compound & space group & method & incompressibility [GPa] & measured \\
\hline
ScSiI & P$\bar{3}$m1 & r2SCAN+rVV10 & 40 & - \\
matlockite-type barium fluorochloride & - & r2SCAN+rVV10 & 50 & bulk modulus = 45 GPa (powder, high-pressure X-ray diffraction) \\